Compound & Space group & System & Method & Result & observed \\
\hline
BaO$_{3}$Zr & I4/mcm, tetragonal & hafnium dopant on a zirconium site ($\mathrm{Hf_{Zr}}$), 1 in 8 & HSEsol & calculated maximum gap around the Fermi energy 4.670 eV; calculated energy separation between the highest filled and lowest empty states 4.670 eV & undoped BaO3Zr (perovskite, Pm-3m): band gap 5.0 eV (powder, optical spectroscopy) \\
orthorhombic CuSe & - & iodine dopant on a selenium site ($\mathrm{I_{Se}}$) (4-fold site), 1 in 18 & r2SCAN meta-GGA & average DOS within approximately ±0.4 eV of the Fermi level 0.374 states/eV per atom & - \\
CuGdO$_{2}$ & - & (11$\bar{2}$0)-oriented slab, about 7 Å thick (on the ordered crystal's own axes), with La for the outermost Gd & r2SCAN meta-GGA & ionisation energy 3.29 eV & - \\
Al$_{8}$Ni$_{7}$Si & Fd$\bar{3}$m, cubic & far pair & HSE06 hybrid DFT & average DOS within approximately ±0.4 eV of the Fermi level 0.236 states/eV per atom & - \\